First-principles data

Task: estimate the PET-MAD-S 1.6 (machine-learned potential) result for Ag5CuSn2 (Pm).
Answer: G_VRH 21.47 GPa and Hill-averaged Young's modulus 59.31 GPa

Task: estimate the PET-OMat-S (machine-learned potential) result for BeZn2SSe2 (P3m1).
Answer: G_VRH 31.73 GPa, Hill-averaged Young's modulus 81.70 GPa, elastic constant C11 105.8 GPa, elastic constant C12 43.46 GPa, elastic constant C13 36.19 GPa and elastic constant C33 135.4 GPa

Q: What does MACE-MPA-0 (machine-learned potential) give for CdPbSi2O7 (C2)?
A: The G_VRH is 48.40 GPa and the Hill-averaged Young's modulus is 127.8 GPa.

Task: estimate the PBE result for wurtzite InSb (remark: doubtful).
Answer: G_VRH 17.41 GPa, Hill-averaged Young's modulus 45.03 GPa, elastic constant C11 60.75 GPa, elastic constant C12 29.03 GPa, elastic constant C13 18.24 GPa and elastic constant C33 74.64 GPa
In experiments on InSb (F-43m), the shear modulus is 22.1 GPa (isotropic average of measured elastic constants). In experiments on InSb (zincblende, F-43m), the Young's modulus is 61.9 GPa (isotropic polycrystal average).

Q: What does PBE give for cubic SrTiO3?
A: The G_VRH is 110.0 GPa, the Hill-averaged Young's modulus is 271.1 GPa, the elastic constant C11 is 311.6 GPa, the elastic constant C12 is 97.69 GPa and the elastic constant C44 is 112.0 GPa.
As measured, it has a shear modulus of 112.8 GPa (pulse-echo ultrasonics at ambient conditions), a Young's modulus of 285 GPa, a C11 of 318 GPa (single crystal), a C12 of 102.5 GPa (cubic perovskite, single crystal, 295 K) and a C44 of 123 GPa (cubic, single crystal).

Q: What does PBEsol give for C (P43212)?
A: The G_VRH is 500.6 GPa, the Hill-averaged Young's modulus is 1073 GPa, the energy difference ΔE with respect to the R-3 phase is 67.24 meV/atom, the Poisson's ratio (Voigt–Reuss–Hill average) is 0.072 and the empirical Vickers hardness estimate is 75.58 GPa.
Measurements on C (diamond, Fd-3m) find a shear modulus of 535 GPa (Voigt-Reuss-Hill average), a Young's modulus of 1100 GPa (bulk), a Poisson's ratio of 0.07 (CVD) and a Vickers hardness of 10000 kgf/mm² (natural).

Q: What does PET-MAD-S 1.6 (machine-learned potential) give for TiSiC2 (R3m)?
A: The G_VRH is 99.54 GPa, the Hill-averaged Young's modulus is 252.4 GPa, the elastic constant C11 is 361.6 GPa, the elastic constant C12 is 94.43 GPa, the elastic constant C13 is 90.14 GPa and the elastic constant C33 is 360.1 GPa.

Q: What does PBEsol give for Pb2SnSe3 (P-3m1) (remark: doubtful)?
A: The G_VRH is 31.17 GPa, the Hill-averaged Young's modulus is 78.56 GPa, the elastic constant C11 is 94.20 GPa, the elastic constant C12 is 26.90 GPa, the elastic constant C13 is 42.51 GPa and the elastic constant C33 is 79.07 GPa.